Calculated properties

Within hybrid DFT (HSE06), BaYCuTe3 (Cmcm) is found to have a computed energy band gap of 1.17 eV. Within G₀W₀@HSE06, cubic perovskite strontium manganese trioxide is found to have a spin-conserving Eg^dir (G0W0/HSE06) of 2.52 eV, a CBM exchange splitting (G0W0, HSE06 starting point) of 0.00 eV, an Eg (G0W0/HSE06) of 2.52 eV and an energy separation between spin-up and spin-down valence band maxima from one-shot GW on HSE06 of 0.00 eV. Experimentally, SrMnO3 (4H hexagonal perovskite, P63/mmc) has a band gap of 2.5 eV (film, UV-Vis transmission). cubic MgRaRb₂Br₆ (Fm3̄m) was studied in DD-RSH-CAM with spin-orbit coupling, where its computed energy band gap equals 6.73 eV. Within hybrid DFT (HSE06), Tl2PbCdSe4 (C2) is found to have a computed smallest direct band-gap energy Eg,dir of 0.72 eV. Within r2SCAN+U, monoclinic Mn₂CuCl₆ (C2/m) is found to have an E_form of -1.27 eV atom⁻¹. Within DFT (r2SCAN), orthorhombic ReVB (Cmcm) is found to have an E_form of -0.60 eV atom⁻¹. GdRuPO (P4/nmm) was studied in DFT (r2SCAN), where its average volume per atom equals 15.9 Å³/atom. Within DFT (r2SCAN), monoclinic BeKSbF₆ (P2₁) is found to have an average volume per atom of 17.5 Å³/atom. Within DFT (PBE), α-titanium (P6₃/mmc) is found to have a total magnetic moment per atom of 0.00 μ_B/atom. tetragonal USbTe (P4/nmm) was studied in r2SCAN+rVV10, where its density equals 9.36 g/cm3, its energy above the convex hull of competing phases equals -141 meV per atom, its E_coh per atom equals 4.69 eV atom⁻¹ and its density of states at the Fermi level equals 0.63 per eV per atom. tetragonal MoCuF₈ (I4̄m2) was studied in r2SCAN+U, where its E_form equals -2.28 eV atom⁻¹. cubic Pt₃Zr₃As₄ (I4̄3d) was studied in hybrid DFT (HSE06), where its computed energy band gap equals 1.59 eV. Within DFT (r2SCAN), tetragonal ZrMgN₂ (P4/mmm) is found to have a total magnetic moment per atom of 0.00 μ_B/atom. Within DD-r2SCANH with spin-orbit coupling, hexagonal SnKP (P6₃mc) is found to have a smallest vertical gap relative to the band gap Eg, both from DD-r2SCANH of 0.19 eV. Within r2SCAN+rVV10, Tl2PbF6 (Fm-3m) is found to have a modulus of rigidity (G) of 6 GPa and a Young's modulus of elasticity of 18 GPa. Within r2SCAN+rVV10, cubic TaInO₃ (Pm3̄m) is found to have a total magnetic moment per atom of 0.00 μ_B/atom.